formula  symmetry  case  functional  remark  result  experimental value
Bi2ScSbSe2Te4  -  two-dimensional structure, +3% equibiaxial in-plane strain  MACE-MPA-0 (machine-learned potential)  -  energy relative to the unstrained cell 11.34 meV/atom; mean in-plane stress, positive in tension 1.795 N/m  -
In3GaAs2Sb2  R3m  -1% axial strain in the [11-20] direction  vdW-DF-cx  -  volume 31 Å³/atom  -
MgZnO2  R-3m  +2.4% uniaxial strain along [0001], other dimensions held  GGA-PBEsol  -  theoretical band gap 2.1 eV  MgZnO2 (alloy, P63mc): band gap 4.5 eV (film)
HfMo2N3  P-6m2  -  r²SCAN  -  density of states within about 0.4 eV of the Fermi level 0.384 states/eV per atom  -
WMoO6  -  sheet, +1.5% biaxial strain in its plane  GGA-PBE  -  mean distance to the nearest neighbour 1.777 Å; height between the outermost atoms 6.289 Å; shortest distance from O to its first shell of neighbours 1.671 Å  -
magnesium cadmium aluminum oxide MgCdAl4O8  F-43m  +3% (001) biaxial strain  SevenNet-0 (machine-learned potential)  -  energy relative to the unstrained cell 9.555 meV/atom; mean in-plane stress, positive in tension 4.940 GPa  -
CaC2-II  C2/c  -  r²SCAN  -  formation energy -0.2 eV/atom  CaC2 (I4/mmm): formation enthalpy -59.1 kJ/mol (298 K)
Fe9PtPd2  P4/mmm  -0.5% biaxial strain in the (001) plane  EAM (force field)  -  energy relative to the unstrained cell 0.157 meV/atom; mean in-plane stress, positive in tension -0.418 GPa  -
Co4Cu  Cm  -  SevenNet-0 (machine-learned potential)  -  shear modulus (Hill average) 48.81 GPa; Young's modulus (Hill average) 132.6 GPa; Poisson's ratio (Hill average) 0.358; longitudinal speed of sound in a polycrystal 4.977 km/s; transverse speed of sound in a polycrystal 2.339 km/s; elastic Debye temperature 351.0 K  -
Al3PAsSb  Cm  +4.5% biaxial strain in the (001) plane, other dimensions held  GGA-PBE  -  energy relative to the unstrained cell 43.20 meV/atom; mean in-plane stress, positive in tension 5.656 GPa  -
rubidium gallium fluoride RbGaF4  I-4m2  -  GGA-PBEsol  -  theoretical smallest direct gap 5.195 eV  -
B2NP  P3m1  uniaxial strain ∥ [0001]: +3%, transverse dimensions constant  r²SCAN  -  theoretical smallest direct gap 0.916 eV  -
intermetallic FeNi  P4/mmm  at the lattice parameters of FePt  BLYP  -  density of states within about 0.2 eV of the Fermi level 0.868 states/eV per atom; spin polarisation near the Fermi level -58.14 %; largest spin moment on one atom 2.900 μB  unstrained Fe0.5Ni0.5 (alloy, Fm-3m): ordered moment 2.54 μB (single crystal, for Fe, 300 K, disordered, neutron scattering)
barium titanium tin oxide Ba2TiSnO6  P4/mmm  -  LAK  doubtful  mean electron effective mass 0.78 m_e  -
IrSi  P213  +0.5% uniaxial strain along [001]  GGA-PBEsol  -  density 13.82 g/cm³; mean distance to the nearest neighbour 2.464 Å; shortest distance from Si to its first shell of neighbours 2.464 Å; longest distance from Si to its first shell of neighbours 2.945 Å; mean transverse strain -0.174 %  unstrained IrSi (MnP type, Pnma): density 13.067 g/cm³ (X-ray density)
Cd4Se3Te  Cm  shear strain of +1.12% between the [010] and [100] directions  r²SCAN  -  hole mass (harmonic mean over directions) 0.228 m_e; energy relative to the unstrained cell 0.131 meV/atom; shear stress 0.122 GPa  -